ZrAuIn (P63mc) was studied in DFT-PBEsol (remark: without LO-TO splitting), where its maximum zone-center phonon frequency (no LO-TO splitting) equals 189 1/cm.

Within vdW-DF2, Ba₂Au (P-3m1) (+1.5% shear, axes [11-20] and [0001]) (remark: without LO-TO splitting) is found to have a maximum zone-center phonon frequency (no LO-TO splitting) of 79 1/cm.

Ga3SbNAs3 (Amm2) was studied in DFT (r2SCAN) (remark: without LO-TO splitting), where its maximum zone-center phonon frequency (no LO-TO splitting) equals 499 1/cm.

SrMg₂H₆ (P-31m) was studied in PET-MAD-S 1.6 (machine-learned potential) (remark: without LO-TO splitting), where its maximum zone-center phonon frequency (no LO-TO splitting) equals 1353 1/cm.

BeTe (P4₂/mnm) was studied in DFT (r2SCAN) (remark: without LO-TO splitting), where its maximum zone-center phonon frequency (no LO-TO splitting) equals 505 1/cm. As measured, BeTe (F-43m) has a highest zone-centre phonon of 461 cm⁻¹ (film, Raman scattering).

Within DFT (r2SCAN), Na3TeF (Pm-3m) (-1.6% biaxial strain in the (001) plane) (remark: without LO-TO splitting) is found to have a maximum zone-center phonon frequency (no LO-TO splitting) of 275 1/cm.

Na₂NiO₂ (R-3m) (at the lattice parameters of Ag₂NiO₂) was studied in DFT (r2SCAN) (remark: without LO-TO splitting), where its maximum zone-center phonon frequency (no LO-TO splitting) equals 528 1/cm.

Ru₂Rh₂Co (Immm) was studied in PET-OMat-S (machine-learned potential) (remark: without LO-TO splitting), where its maximum zone-center phonon frequency (no LO-TO splitting) equals 228 1/cm.

Ba2La2Ag2SeS5 (Cm) was studied in DFT-PBEsol (remark: without LO-TO splitting), where its maximum zone-center phonon frequency (no LO-TO splitting) equals 299 1/cm.

Fr₃CsPt₂H₄ (Amm2) (+3% isotropic strain within the (100) plane) was studied in HISS (remark: without LO-TO splitting), where its maximum zone-center phonon frequency (no LO-TO splitting) equals 1956 1/cm.

HfSe₃ (P2₁/m) ([010] axis strained uniaxially by +0.75%) was studied in r²SCAN+D3(BJ) (remark: without LO-TO splitting), where its maximum zone-center phonon frequency (no LO-TO splitting) equals 294 1/cm. When unstrained HfSe3 (type B, P21/m) is measured, the highest zone-centre phonon is 296 cm⁻¹ (Ag diatomic stretching mode, Raman scattering).

Li₂AlCoO₄ (P2/m) was studied in hybrid DFT (HSE06) (remark: without LO-TO splitting), where its maximum zone-center phonon frequency (no LO-TO splitting) equals 684 1/cm.

Within DFT (r2SCAN), LiSeAsS (Pm) (remark: without LO-TO splitting) is found to have a maximum zone-center phonon frequency (no LO-TO splitting) of 411 1/cm.

Sc₂ZrGaC (P4/mmm) was studied in PET-OMat-S (machine-learned potential) (remark: without LO-TO splitting), where its maximum zone-center phonon frequency (no LO-TO splitting) equals 562 1/cm.

Within PET-MAD-S 1.6 (machine-learned potential), CaInSnH (P3m1) (remark: without LO-TO splitting) is found to have a maximum zone-center phonon frequency (no LO-TO splitting) of 1246 1/cm.

CaPdAg₄ (F-43m) was studied in MACE-MPA-0 (machine-learned potential) (remark: without LO-TO splitting), where its maximum zone-center phonon frequency (no LO-TO splitting) equals 219 1/cm.

Within SevenNet-0+D3(BJ) (machine-learned potential), K₂CdGeSe₄ (I-4) (remark: without LO-TO splitting) is found to have a maximum zone-center phonon frequency (no LO-TO splitting) of 259 1/cm.

Mo₃S₃Se₂Te (P3m1) was studied in r²SCAN+rVV10 (remark: without LO-TO splitting), where its maximum zone-center phonon frequency (no LO-TO splitting) equals 390 1/cm.

Within PET-OMat-S (machine-learned potential), CoCuPt₈ (Cmmm) (remark: without LO-TO splitting) is found to have a maximum zone-center phonon frequency (no LO-TO splitting) of 222 1/cm.

ZrTiNi₂Ge₄ (P4mm) (pressure: 10 GPa) was studied in DFT-PBEsol (remark: without LO-TO splitting), where its maximum zone-center phonon frequency (no LO-TO splitting) equals 305 1/cm.

GaAs (P4₂/mnm) was studied in DFT-PBEsol (remark: without LO-TO splitting), where its maximum zone-center phonon frequency (no LO-TO splitting) equals 279 1/cm. Experiment gives GaAs (F-43m) a highest zone-centre phonon of 269.1 cm⁻¹ (polycrystal, 295 K, micro-Raman).

Within DFT-PBEsol, ordered Mo₀.₅W₁.₅Ta (Amm2) (remark: without LO-TO splitting) is found to have a maximum zone-center phonon frequency (no LO-TO splitting) of 244 1/cm.

Li3Te2 (P4mm) was studied in hybrid DFT (HSE06) (remark: without LO-TO splitting), where its maximum zone-center phonon frequency (no LO-TO splitting) equals 380 1/cm.

Within hybrid DFT (HSE06), Li₂SnGeSe₂S₂ (Fmm2) (remark: without LO-TO splitting) is found to have a maximum zone-center phonon frequency (no LO-TO splitting) of 385 1/cm.

Sc6Ag4AlIn (I4/mmm) (on the lattice of Sc6Cu4AlIn) was studied in PET-OMat-S (machine-learned potential) (remark: without LO-TO splitting), where its maximum zone-center phonon frequency (no LO-TO splitting) equals 319 1/cm.

K₂PtCl₄ (P4/mmm) was studied in DFT-PBEsol (remark: without LO-TO splitting), where its maximum zone-center phonon frequency (no LO-TO splitting) equals 335 1/cm. Experimentally, K2PtCl4 (P4/mmm) has a highest zone-centre phonon of 333 cm⁻¹ (vibrational spectroscopy).

Mo₅S₂Se₆Te₂ (P3m1) was studied in r²SCAN+rVV10 (remark: without LO-TO splitting), where its maximum zone-center phonon frequency (no LO-TO splitting) equals 382 1/cm.

Within DFT-PBEsol, B20 PtAl (P2₁3) (remark: without LO-TO splitting) is found to have a maximum zone-center phonon frequency (no LO-TO splitting) of 345 1/cm.

CdHgZn₂S₄ (Cm) (pressure: 4 GPa) was studied in DFT (r2SCAN) (remark: without LO-TO splitting), where its maximum zone-center phonon frequency (no LO-TO splitting) equals 342 1/cm.

InGa₂PSb₂ (I-4m2) was studied in DFT-PBEsol (remark: without LO-TO splitting), where its maximum zone-center phonon frequency (no LO-TO splitting) equals 303 1/cm.

Within DFT-PBEsol, In₂Au₄PBi (I4/mmm) (remark: without LO-TO splitting) is found to have a maximum zone-center phonon frequency (no LO-TO splitting) of 247 1/cm.

Within PET-OMat-S (machine-learned potential), ZrPd₂Au (I4/mmm) (pressure: 5 GPa) (remark: without LO-TO splitting) is found to have a maximum zone-center phonon frequency (no LO-TO splitting) of 184 1/cm.